Calculated properties

| Compound | Space group | Case | lab value | Theory | Volume per atom [Å^3/atom] |
|---|---|---|---|---|---|
| C4H10N12O8 | C2/c | at 3 GPa | C4H10N12O8 (C2/c) at ambient pressure: volume 10.27 Å³/atom (296 K, diffraction) | r²SCAN+D3(BJ) | 9 |
| Sr2CuSb2O8 | C2/m | - | - | GGA-PBEsol | 17 |
| C4H4N8O2 | P21/c | - | volume 10.03 Å³/atom (153 K, diffraction) | HSE06+D3(BJ) | 10 |
| Hf2PtNiSi4 | Pm | -0.75% biaxial strain in the (001) plane | - | r²SCAN | 15 |
| C₁₃H₁₆Ru | #2 | under an applied pressure of 6 GPa | C13H16Ru (P-1) at ambient pressure: volume 8.54 Å³/atom (100 K, diffraction) | r²SCAN+D3(BJ) | 7 |
| MgO₆Zn₅ | #21 | +0.8% (010) biaxial strain | - | rigid-ion Morse (force field) | 12 |
| diamond cubic Si | Fd-3m | - | volume 20.02 Å³/atom (diffraction) | PET-MAD-S 1.6 (machine-learned potential) | 20 |
| C₆H₈N₂O₂ | #14 | - | volume 9.31 Å³/atom (293 K, diffraction) | CHGNet 0.3.0+D3(BJ) (machine-learned potential) | 8 |
| germanium disulphide | #122 | -1.5% [001] uniaxial strain | unstrained GeS2 (I-42d): volume 22.88 Å³/atom (diffraction) | PET-OMat-S (machine-learned potential) | 26 |
| In3N2As | I-4m2 | - | - | PET-OMAD-S (machine-learned potential) | 19 |
| AlCTi₂ MAX phase | - | -2% [0001] uniaxial strain | - | HSE | 14 |
| HfTi2Zn2Al2 | C2/m | - | - | GGA-PBEsol | 16 |